DFT results

compound	symmetry	system	functional	remark	result	experiment
HfMoSe2Te2	P-6m2	-	PBEsol+DMFT	-	largest long-lived d-shell local moment in the paramagnetic state 0.098 Bohr magnetons; largest instantaneous d-electron local moment 1.819 Bohr magnetons; effective mass enhancement 1.047	-
rock-salt NbC	Fm-3m	+1.5% uniaxial strain along [111]	hybrid DFT (HSE06)	without LO-TO splitting	ω_max(Γ) 536 cm-1	unstrained NbC (Fm-3m): zone-centre TO phonon 17 THz (zone-centre optical mode, TO and LO not distinguished)
MoAgNi2	I4/mmm	-	DFT (r2SCAN)	-	DOS near E_F (about ±0.2 eV) 0.988 states/eV per atom; mean Fermi velocity ⟨v_F⟩ 2.278 10⁵ m/s; Drude ħω_p (rms average over x, y and z) 3.427 eV; ab-plane unscreened plasma frequency 3.408 eV; direction-averaged resistivity scaling figure of merit (ρ_0λ) 11.43 10⁻¹⁶ Ω m²; (ρλ)_ab 11.44 10⁻¹⁶ Ω m²	-
Au2In2BiSb	P-4m2	+1% isotropic strain within the (001) plane	DFT (r2SCAN)	-	min. optical phonon freq. at Γ (imag. as negative) 37.66 cm-1	-
BaCuZnGa	R3m	-	DFT (r2SCAN)	without LO-TO splitting	ω_max(Γ) 204 cm-1	-
HfCuSn	P63mc	uniaxial [1-100] strain of +2%, laterally clamped	MACE-MPA-0 (machine-learned potential)	without LO-TO splitting	ω_max(Γ) 196 cm-1	-
Cu3Au3Ga2	Fmmm	-	HSE03	doubtful: it relaxed to a cell whose proportions differ from the given one's by over 8%	calculated band gap 0.00 eV	-
Pt2Pd2Te6SeS	Cm	-	revTPSS	-	DOS near E_F (about ±0.4 eV) 0.439 states/eV per atom	-
BaPbSe2	P63/mmc	lattice fixed to that of BaCaSe2	hybrid DFT (HSE06)	-	calculated band gap 1.89 eV	-
W2IrNi	P4/mmm	-	revTPSS	-	DOS near E_F (about ±0.2 eV) 0.837 states/eV per atom; mean Fermi velocity ⟨v_F⟩ 4.084 10⁵ m/s	-
In2Ga3As4Bi	I-4m2	-	SCAN+rVV10	-	DOS near E_F (about ±0.2 eV) 0.070 states/eV per atom	-
ScInGaAl	Pmmm	-	hybrid DFT (HSE06)	-	DOS near E_F (about ±0.2 eV) 0.379 states/eV per atom	-
bismuth orthotantalate (BiTaO4)	C2/c	-	DFT (PBEsol)	-	calculated band gap 3.04 eV	BiTaO4 (P-1): band gap 3.06 eV (powder, UV-vis diffuse reflectance)
CsKZrF6	P312	-	SCAN0	-	calculated minimum direct band gap 10.08 eV	-
HfTi3N4	Pmmm	-	PET-OMAD-S (machine-learned potential)	-	VRH shear modulus G 152.1 GPa; Young's modulus (Voigt–Reuss–Hill average) 378.5 GPa; isotropic Poisson ratio (VRH) 0.244; longitudinal sound speed in the polycrystalline material 7.526 km s⁻¹; transverse acoustic velocity v_T in polycrystalline form 4.377 km s⁻¹; Debye temperature derived from elastic moduli 673.6 K	-
vanadium disilicide (VSi2)	Fddd	-	mBEEF	-	formation energy from the elements -0.37 eV/atom	VSi2 (P6222): formation enthalpy -125.52 kJ/mol (298 K)
MgRuIrGe	F-43m	-	DFT (r2SCAN)	-	formation energy from the elements -0.33 eV/atom	-
VTaC2	R-3m	lattice fixed to that of HfTaC2	r2SCAN-L	-	DOS near E_F (about ±0.2 eV) 0.532 states/eV per atom; mean Fermi velocity ⟨v_F⟩ 3.838 10⁵ m/s	-
BaAlAs2O8	P-3m1	lattice fixed to that of BaAlP2O8	DFT-LDA	-	DOS near E_F (about ±0.4 eV) 0.535 states/eV per atom	-
Pb2CdSnTe4	R3m	-	DFT (PBEsol)	-	single-crystal elastic constant C44 22.87 GPa; isotropic Poisson ratio (VRH) 0.323; longitudinal sound speed in the polycrystalline material 3.096 km s⁻¹; transverse acoustic velocity v_T in polycrystalline form 1.584 km s⁻¹; Debye temperature derived from elastic moduli 168.0 K	-
Hg3NI3	Pm	-	DFT (r2SCAN)	-	calculated band gap 0.26 eV	-
Zr2InB2	Cmmm	-	DFT (PBEsol)	-	longitudinal sound speed in the polycrystalline material 5.659 km s⁻¹; transverse acoustic velocity v_T in polycrystalline form 3.383 km s⁻¹; Debye temperature derived from elastic moduli 454.4 K	-
SrCaIr4Ge4	Cmmm	-	hybrid DFT (HSE06)	-	DOS near E_F (about ±0.2 eV) 0.210 states/eV per atom	-
Na2Fe2OS2	I4/mmm	-	DFT-LDA	-	DOS near E_F (about ±0.2 eV) 0.805 states/eV per atom; spin polarisation near the Fermi level -44.80 %; maximum atom-resolved spin moment 3.096 Bohr magnetons	-